First-principles data

At the PET-OMAD-S (machine-learned potential) level, Al2ScPd3 in #123 shows a lowest optical phonon frequency at Γ (imaginary shown as negative) of 78.35 1/cm.
At the DFT-PBEsol level, YGaH6 in R-3m (+2% biaxial strain in the (0001) plane) (remark: without LO-TO splitting) shows a highest-frequency Γ mode without LO–TO splitting of 1480 1/cm.
At the DFT-HSE06 level, V3ZnC2 in P63/mmc shows a N(E) within ~0.4 eV of EF of 0.379 states/eV per atom, a Voigt–Reuss–Hill shear modulus of 148.4 GPa, a VRH-averaged elastic modulus E of 358.7 GPa, an elastic stiffness constant C11 of 444.8 GPa, an elastic stiffness constant C12 of 102.0 GPa and an elastic stiffness constant C13 of 112.0 GPa.
According to DFT-PBEsol, AuAg in #12 has a unit-cell edge length c of 4.124 Å, an average nearest-neighbor distance of 2.852 Å and an Ag–neighbour distance averaged over the 12 closest atoms of 2.874 Å.
At the DFT-HSE06 level, CdMgSTe in #25 (-2.25% biaxial strain parallel to (100)) shows a computed minimum direct energy gap of 1.732 eV.
At the LAK level, ZrGeO4 (zirconium germanate) in #141 (remark: doubtful: it includes the strain energy of another functional's geometry) shows a formation energy per atom of -2.84 eV/atom.
According to DFT-PBEsol, ScBr2I in #63 (remark: without LO-TO splitting) has a highest-frequency Γ mode without LO–TO splitting of 281 1/cm.
At the DFT-r2SCAN level, Zr2GeC in #166 shows a N(E) within ~0.2 eV of EF of 0.419 states/eV per atom, a mean magnitude of the group velocity on the Fermi surface of 5.381 10⁵ m/s, a direction-averaged Drude plasma frequency of 4.789 eV, a Drude plasma frequency for light polarized in the basal plane of 5.181 eV, a c-axis unscreened plasma energy of 3.887 eV and a direction-averaged ρλ of 14.25 10⁻¹⁶ Ω m².
At the PBEsol+U level, K2Na2MgZn3P4 in Fmm2 (+3% uniaxial strain along [100]) shows a computed minimum direct energy gap of 1.043 eV.
At the r²SCAN+rVV10 level, Hf5Al2 in #12 (6 GPa) shows a N(E) within ~0.2 eV of EF of 0.834 states/eV per atom.
According to DFT-PBEsol, HfZr3N2 in #38 has a lowest optical phonon frequency at Γ (imaginary shown as negative) of 41.00 1/cm.
At the DFT-HSE06 level, Mg2Cd2HgTe5 in #44 (+0.8% biaxial strain parallel to (100)) shows a computed minimum direct energy gap of 1.735 eV.
At the DFT-PBEsol level, CrB-type scandium monosilicide in #63 (uniaxial strain ∥ [010]: -2%) shows a N(E) within ~0.2 eV of EF of 0.515 states/eV per atom, a mean magnitude of the group velocity on the Fermi surface of 4.338 10⁵ m/s, a strain energy per atom of 5.582 meV per atom and a stress along the uniaxial loading direction (positive for tension) of -5.195 GPa.
At the DFT (LDA) level, SnZnTe2 in #160 shows a volume per atom of 30.3 Å³/atom.
According to rSCAN, SrNiF6 in #166 has a computed minimum direct energy gap of 1.900 eV.
According to PBEsol+U+SOC, TmBi2O4Br in P4/mmm (+1.5% biaxial strain in the (001) plane) has a magnetization M of 0.17 μ_B/atom.
At the DFT-HSE06 level, Mg2ZnAl6 in C2/m shows a N(E) within ~0.2 eV of EF of 0.304 states/eV per atom.
At the MS1 level, HfMoSi4C6 in Pmm2 shows a computed energy band gap of 0.00 eV.
According to SevenNet-l3i5 (machine-learned potential), Ba2TlVO6 in #225 (remark: without LO-TO splitting) has a highest-frequency Γ mode without LO–TO splitting of 713 1/cm.
At the PET-MAD-S 1.6 (machine-learned potential) level, ScZrN in #187 (+1.5% biaxial strain parallel to (11-20)) (remark: without LO-TO splitting) shows a highest-frequency Γ mode without LO–TO splitting of 541 1/cm.
At the DFT-r2SCAN level, chalcopyrite magnesium silicon arsenide in #122 (2 GPa) shows a computed energy band gap of 1.44 eV. When MgSiAs2 (I-42d) at ambient pressure is measured, the band gap is 1.83 eV.
According to DFT-r2SCAN, Ir2Ga3 in #164 has a ρ of 12.53 g/cm³, an average nearest-neighbor distance of 2.505 Å, an a-axis lattice constant of 4.192 Å, a unit-cell edge length c of 5.170 Å and an average distance from the Ga site to the atoms in its nearest-neighbour shell of 2.740 Å.
According to DFT-HSE06, Pb2Cd2S3Te in #6 has a volume per atom of 30.6 Å³/atom.
At the DFT-PBEsol level, TaV2SiC4 in #156 shows a N(E) within ~0.2 eV of EF of 0.610 states/eV per atom.
At the OFR2 level, Sc2HfSnC in P4/mmm shows a N(E) within ~0.2 eV of EF of 0.522 states/eV per atom.
According to DFT-PBEsol, Mg2HgZn2Te5 in #160 (shear strain of +2.25% between the [0001] and [11-20] directions) has a lowest optical phonon frequency at Γ (imaginary shown as negative) of 16.05 1/cm.
At the DFT-PBEsol level, HfFeGa5 in #123 shows a formation energy per atom of -0.37 eV/atom.
At the SevenNet-l3i5 (machine-learned potential) level, CsIrTe2 in #164 (remark: without LO-TO splitting) shows a highest-frequency Γ mode without LO–TO splitting of 154 1/cm.
At the DFT-PBEsol level, Mg2YCu2 in #139 (cell parameters taken from Mg2YPd2) shows a N(E) within ~0.2 eV of EF of 0.579 states/eV per atom.
At the DFT-HSE06 level, In3Ga2P4As in #44 (-1% biaxial strain parallel to (001)) shows a maximum distance from In to its first-shell neighbors of 2.597 Å and a lattice strain perpendicular to the (001) planes of 0.962 %.
According to GLLB-SC, YScGaN3 in #156 has a me* of 0.42 mₑ.
According to DFT-r2SCAN, Ba4BiTe2I in #139 has a direction-averaged hole mass mh (harmonic mean) of 0.388 mₑ.